Simulation summary

formula; space group; case; theory; remark; incompressibility [GPa]; experiment
Fe2Co3Ni3 intermetallic; P4mm; -; MACE-MPA-0 (machine-learned potential); -; 178; -
ZrMg2SiO6; R3; -; SevenNet-0 (machine-learned potential); -; 143; -
Mg4SnZnO6; P2/m; -; SevenNet-l3i5 (machine-learned potential); -; 119; -
RuPtNiSi6; Imm2; -; MACE-MPA-0 (machine-learned potential); -; 154; -
ZrSiC2; R3m; -; PET-MAD-S 1.6 (machine-learned potential); doubtful: the cell is unstable against strain in DFT; 157; -
zirconium nickel germanide ZrNiGe; F-43m; same cell size and shape as TiNiGe; DFT (PBE); -; 225; -
S; Cmmm; -; vdW-DF-cx; -; 92; S (orthorhombic, Fddd): bulk modulus 7.7 GPa
ZnGe2O5; Cmcm; -; rigid-ion Morse (force field); -; 191; -
HfZr3 intermetallic; Pmmm; -; PET-OMat-S (machine-learned potential); -; 86; -
zinc gallium oxide Zn3Ga2O6; R3m; -; DFT (PBE); -; 151; -
NbSiC2; P63mc; -; PET-OMat-S (machine-learned potential); -; 184; -
Al3P2As; P3m1; -; DFT (PBEsol); -; 82; -
ZrIrSi2; Pmn21; -; PET-OMat-S (machine-learned potential); -; 171; -
CoPd2Ni intermetallic; Cmmm; -; EAM (force field); -; 174; -
lead sodium oxide PbNaO2; P4/mmm; -; DFT (PBEsol); -; 104; -
TaCu intermetallic; P4/mmm; -; DFT (PBE); -; 176; -
Mn6AlIn intermetallic; Pm-3; -; SevenNet-l3i5 (machine-learned potential); -; 128; -
gallium lutetium oxide GaLuO3; R3; -; DFT (PBEsol); -; 149; -
Cd2HfSiN4; Pc; -; SevenNet-0 (machine-learned potential); -; 131; -
lead tin oxide PbSnO3; Pm-3m; same cell size and shape as PbTiO3; PET-OMat-S (machine-learned potential); -; 245; -
tungsten nitride WN; P63mc; -; PET-MAD-S 1.6 (machine-learned potential); -; 261; WN (P-6m2): bulk modulus 383 GPa
Zn8S4Se3Te; P3m1; -; MACE-MPA-0 (machine-learned potential); -; 59; -
gallium aluminum arsenide Ga2AlAs3; I-4m2; -; DFT (PBE); -; 64; -
Ca2AgSn; Amm2; -; PET-OMAD-S (machine-learned potential); -; 37; -